We ran GGA-PBEsol on wurtzite MgO (space group P63mc) (at 4.5 GPa) and found that its static dielectric constant κ is 6.7. When MgO (periclase, Fm-3m) at ambient pressure is measured, the static permittivity is 9.7 (at 1 MHz).
When ordered Mg0.5Cd0.5S (space group R-3m, rhombohedral) (-0.8% uniaxial strain along [11-20]) is calculated with GGA-PBE, the static dielectric constant κ is 24.6.
When rock-salt AlN is calculated with GGA-PBEsol, the static dielectric constant κ is 18.1. In experiments on AlN (wurtzite, P63mc), the static permittivity is 9 (at 1 MHz).
We ran GGA-PBE on HgS (space group P3_221, trigonal) and found that its static dielectric constant κ is 10.6. Experimentally, it has a static permittivity of 20 (cinnabar, at 1 MHz).
We ran PBE+D3(BJ) on Mo2S3Se (space group P3m1) and found that its static dielectric constant κ is 13.5.
When Li2PtF6 (space group P4_2/mnm, tetragonal) is calculated with GGA-PBEsol, the static dielectric constant κ is 5.9.
When MgZnTe2 (space group P3m1) (+1.5% biaxial strain in the (11-20) plane) is calculated with GGA-PBEsol (remark: doubtful), the static dielectric constant κ is 10.0.
When InGa4AlP6 (space group R3) (+1% biaxial strain in the (0001) plane) is calculated with GGA-PBEsol (remark: doubtful), the static dielectric constant κ is 12.5.
When ScInAl2O6 (space group P-3m1, trigonal) (at 6 GPa) is calculated with GGA-PBEsol, the static dielectric constant κ is 12.4.
We ran GGA-PBEsol on ScPb2NbO6 (space group Amm2, orthorhombic) (-1% biaxial strain in the (001) plane) and found that its static dielectric constant κ is 44.0.
We ran GGA-PBE on Li3As (space group P6/mmm, hexagonal) (remark: doubtful) and found that its static dielectric constant κ is 8.1.
When 4H-ZnS (space group P63mc) (+1.2% biaxial strain in the (0001) plane) is calculated with GGA-PBE, the static dielectric constant κ is 9.6. In experiments on unstrained ZnS (F-43m), the static permittivity is 8.9 (300 K, oscillator fit to infrared reflectivity).
We ran GGA-PBEsol on double perovskite Ba2ZnMoO6 (at 12 GPa) and found that its static dielectric constant κ is 26.4.
When Ba2TiSnO6 (space group Fm-3m, cubic) is calculated with LDA, the static dielectric constant κ is 27.0.
We ran PBE+D3(BJ) on AlCl3 (space group C2/m, monoclinic) (at 4 GPa) and found that its static dielectric constant κ is 5.9.
We ran GGA-PBE on ordered Hf0.5Zr0.5O2 (space group Cmmm, orthorhombic) (+3% uniaxial strain along [001], other dimensions held) and found that its static dielectric constant κ is 46.4. Experiment gives Hf0.5Zr0.5O2 (orthorhombic Pca2_1 (ferroelectric), Pca21) a static permittivity of 32 (film, 10 nm, 300 K, capacitance-electric field measurement).